{"formula": "cubic CdKF3", "xc": "r²SCAN", "volume per atom [A^3/atom]": 17, "measured": "CdKF3 (Pnma): volume = 16.13 Å³/atom (diffraction)"}
{"formula": "tetragonal Al2YLaO6", "sg": "I-42m", "case": "under biaxial strain of +2.4% in the (001) plane", "xc": "PBEsol", "relative change in the (001) interplanar spacing [%]": -1.607}
{"formula": "hexagonal TaZr2C", "sg": "P6_3/mmc", "xc": "PET-OMat-S (machine-learned potential)", "modulus of rigidity (Hill average) [GPa]": 54.33, "aggregate Young's modulus Y (VRH) [GPa]": 145.2, "stiffness matrix element C11 [GPa]": 248.3, "stiffness matrix element C12 [GPa]": 130.7, "stiffness matrix element C13 [GPa]": 80.60, "stiffness matrix element C33 [GPa]": 254.8}
{"formula": "tetragonal AlBiLa2O6", "sg": "P4/mmm", "xc": "r²SCAN", "volume per atom [A^3/atom]": 14}
{"formula": "rhombohedral Cu4Co3", "sg": "R-3m", "xc": "MEAM (force field)", "min. optical phonon freq. at Γ (imag. as negative) [cm-1]": 51.33}
{"formula": "CsCl-type MoTa", "case": "lattice parameters set to WMo values", "xc": "PBE", "⟨dNN⟩ [angstrom]": 2.748, "Ta-site bond length averaged over the 8 nearest neighbours [angstrom]": 2.748}
{"formula": "tetragonal ordered Sn0.5Ge0.5O", "sg": "P4/nmm", "xc": "rev-vdW-DF2", "lattice constant a [angstrom]": 3.730, "unit-cell parameter c [angstrom]": 9.223, "crystallographic density Dx [g/cm³]": 5.781, "⟨dNN⟩ [angstrom]": 2.165}
{"formula": "rhombohedral GeBiSbTe4", "sg": "R-3m", "xc": "LDA", "electron effective mass [m0]": 0.10}